First-principles data

rocksalt SnTe by rev-vdW-DF2 => calculated band gap 0.00 eV; vs measured: band gap = 0.18 eV (NaCl type, at L)
cubic Ga4Sb3As (110) surface (P-43m) by r2SCAN+rVV10 => surface energy 0.69 J/m²
TiNiZn2 (Fm-3m), (100) surface, no spin by r²SCAN => surface energy 1.56 J/m²
MgCd3Se4 (P-43m) by r2SCAN+rVV10 => shear modulus 15 GPa, Young's modulus 41 GPa
orthorhombic GaTa (Cmcm) by r²SCAN => shear modulus 79 GPa, Young's modulus 207 GPa
Sc5As2S (Pnma), (001) surface by r²SCAN => surface energy 1.19 J/m²
triclinic AgAsS2 (P-1), no spin by r2SCAN+rVV10 => calculated least direct gap 1.48 eV; vs measured: AgAsS2 (phase not stated): smallest direct gap = 2.14 eV (293 K, photoconductivity spectral maximum)
cubic W7Na16TeO32 (P-43m), neutral oxygen vacancy defect by r²SCAN => change of the net moment by a vacancy 0.00 μB
monoclinic Na22Sb7S31 (P2) by r²SCAN (remark: the magnetic order is undecided) => largest atomic moment 0.20 μB, magnetisation 0.00 T, lead of parallel spins over the best other order -1 meV per magnetic atom
Bi3(TeO6)(BO3) (P63), (11-20) surface by r²SCAN => semilocal ionisation energy 6.31 eV, semilocal electron affinity 2.98 eV
TiAu2 (I4/mmm), no spin by r²SCAN => volume 16.8 Å³ per atom; vs measured: TiAu2 (I4/mmm): volume = 16.74 Å³/atom (diffraction)
orthorhombic SnCuLi2BS5 (C222_1), nickel substituting for copper by the study of a defect (r2SCAN, against HSE06's band edges) => defect's formation energy in mid-gap, under the growth that favours it 0.37 eV
orthorhombic CsBC7 (Pmmm) by r²SCAN => volume 14.8 Å³ per atom
Ni14CuZn5N4 (P4/m) by r²SCAN => bulk modulus 205 GPa
orthorhombic CoLi5N3 (Imm2) by r²SCAN => magnetic moment 0.00 μB per atom
orthorhombic Ca3AsN (Cmcm) by r²SCAN => bulk modulus 60 GPa
rhombohedral Be4KP3 (0001) surface (R-3m) by r²SCAN => surface energy 0.63 J/m²
triclinic IrAl5Ga2O12 (P-1) by HSE => calculated band gap 3.58 eV
monoclinic SnZrLi2S4 (010) surface (P2/c) by r2SCAN+D3 => surface energy 0.42 J/m²
orthorhombic LaTeBr (Pnma), selenium substituting for bromine by the study of a defect (r2SCAN+rVV10, against HSE06's band edges) => defect's formation energy in mid-gap, under the growth that favours it 0.37 eV
orthorhombic Cu2YCsOI4 (001) surface (Pmma) by GGA-PBEsol => ionization energy 4.77 eV
rhombohedral NpB6O12 (R-3) by r2SCAN+rVV10 => calculated band gap 2.14 eV
orthorhombic Pt2NiSi3 (021) surface (Pnma), no spin by r²SCAN => work function 4.87 eV
orthorhombic VTiLiO4 (Imma) by r²SCAN => largest atomic moment 1.39 μB, magnetisation 0.00 T